DFT results

Formula	Space group	Case	Functional	Remark	top zone-centre optical mode [1/cm]	expt.
TiS2	P-3m1	-	PBE+D3(BJ)	without LO-TO splitting	384	-
WC-type niobium nitride	-	cell parameters taken from WN	MACE-MPA-0 (machine-learned potential)	without LO-TO splitting	676	-
La2Sc2N3F3	Pm, monoclinic	-	SevenNet-l3i5+D3(BJ) (machine-learned potential)	without LO-TO splitting	663	-
ZnSnO2	Imma	-	PBE+D3(BJ)	without LO-TO splitting	540	-
rock salt tantalum carbide	Fm-3m, cubic	-	PBE	without LO-TO splitting	549	-
SnSi3	P3m1	-	PBE	without LO-TO splitting	449	-
MoSi2-type FeAl2	-	-	PBE	without LO-TO splitting	455	-
Cs2HfMgBr6	P-3m1, trigonal	-	PET-OMat-S (machine-learned potential)	without LO-TO splitting	248	-
Ag3Pd3AuSb	Pmmm, orthorhombic	-	PET-OMAD-S (machine-learned potential)	without LO-TO splitting	185	-
Sc3In2GaN6	P3m1, trigonal	-	PET-OMAD-S (machine-learned potential)	without LO-TO splitting	639	-
half-Heusler titanium nickel tin	-	under biaxial strain of +2.25% in the (001) plane	LDA	without LO-TO splitting	262	unstrained TiNiSn (F-43m): highest zone-centre phonon = 255 cm⁻¹ (Raman spectroscopy)
zinc blende gallium arsenide	-	under biaxial strain of +1.5% in the (001) plane	SevenNet-0 (machine-learned potential)	without LO-TO splitting	215	unstrained GaAs (F-43m): highest zone-centre phonon = 268.2 cm⁻¹ (far-infrared ellipsometry)
Ag3Ni3Sn2	P-6m2, hexagonal	-	MACE-MPA-0 (machine-learned potential)	without LO-TO splitting	185	-
Ni3CoB4	Pm, monoclinic	-	PET-OMat-S (machine-learned potential)	without LO-TO splitting	755	-
TiGe3O8	Immm, orthorhombic	-	PBE	without LO-TO splitting	795	-
zirconium disulfide	-	2D sheet, -1.5% equibiaxial in-plane strain	GFN1-xTB (tight binding)	without LO-TO splitting	344	-